Simulation summary

We ran GGA-PBE on F3 Mg1 Na1 [Pm-3m, no. 221] and found that its mean electron mass is 0.55 m_e.
When O4 Si1 Sn1 [P21/c, no. 14] is calculated with r²SCAN, the mean electron mass is 0.32 m_e.
We ran PBE+D3 on Cs2 F6 Pb1 [Fm-3m, no. 225] and found that its bulk modulus is 17 GPa.
When geikielite (MgTiO3) [R-3, no. 148] (uniaxially strained by -3% along [11-20]) is calculated with rigid-ion Morse (force field), the volume is 10 Å³/atom. Experimentally, unstrained MgTiO3 (R-3) has a volume of 10.26 Å³/atom (diffraction).
We ran GFN1-xTB (tight binding) on WMoS3Se [P3m1] (+1% biaxial strain in the (0001) plane) and found that its energy relative to the unstrained cell is 2.199 meV/atom and its mean in-plane stress, positive in tension is 1.956 GPa.
When alpha-cristobalite GeO2 [P41212] (+2% biaxial strain in the (001) plane, other dimensions held) is calculated with MACE-MPA-0 (machine-learned potential), the energy relative to the unstrained cell is 2.043 meV/atom and the mean in-plane stress, positive in tension is 1.023 GPa.
When Cd1 O8 W2 Zn1 [P2, no. 3] is calculated with GGA-PBEsol (remark: doubtful), the mean electron mass is 1.91 m_e.
When Au3 In3 N2 Sb2 [P4mm, no. 99] (at 2 GPa) is calculated with GGA-PBEsol, the density of states within about 0.2 eV of the Fermi level is 0.412 states/eV per atom.
When Ge1 Si5 W3 [Fmm2, no. 42] (biaxial ε_∥ = +1.5%, (001) plane) is calculated with GGA-PBEsol, the energy relative to the unstrained cell is 9.471 meV/atom and the mean in-plane stress, positive in tension is 7.248 GPa.
When a free-standing 2D crystal of Nb1 Se2 (uniaxial Δa/a_0 = +1%, with a the shortest lattice vector) is calculated with GGA-PBEsol, the density of states within about 0.2 eV of the Fermi level is 0.870 states/eV per atom, the energy relative to the unstrained cell is 0.660 meV/atom and the uniaxial stress, positive in tension is 0.773 N/m.
We ran HSE on a sheet of BSb and found that its calculated smallest direct gap is 0.551 eV.
When La1 O3 Y1 [P3m1, no. 156] is calculated with PBEsol0, the calculated smallest direct gap is 6.656 eV.
When Ge1 Ir1 Ni1 Si1 [Pmn21, no. 31] is calculated with r²SCAN (remark: doubtful: it includes the strain energy of another functional's geometry), the energy of formation is -0.5 eV/atom.
We ran r²SCAN on Cr1 Ir2 O6 [P42/mnm, no. 136] and found that its net moment is 0.2 μB/atom.
When Cd3S2Se [I-4m2] is calculated with PBE+D4+U (remark: without LO-TO splitting), the top optical phonon is 280 cm-1.
We ran GGA-PBEsol on Mo1 Nb2 Ru9 [P4/mmm, no. 123] and found that its density of states within about 0.4 eV of the Fermi level is 1.040 states/eV per atom.